Simulation summary

r2SCAN+U predicts that NiTiO3 (R3c) has a net magnetization of 0.00 Bohr magnetons per atom. In experiments on NiTiO3 (R-3), the saturation moment per atom is 0.446 μB (in a saturating field, 1.5 K, pulsed-field magnetisation). r2SCAN meta-GGA gives OsFeNbTaSb2 (Pmm2) a net magnetization of 0.00 Bohr magnetons per atom. r2SCAN+rVV10 gives ordered Rb0.5K0.5Te (Pbam) a net magnetization of 0.00 Bohr magnetons per atom. r2SCAN meta-GGA predicts that Al2IrRh (Fm-3m) has a net magnetization of 0.00 Bohr magnetons per atom.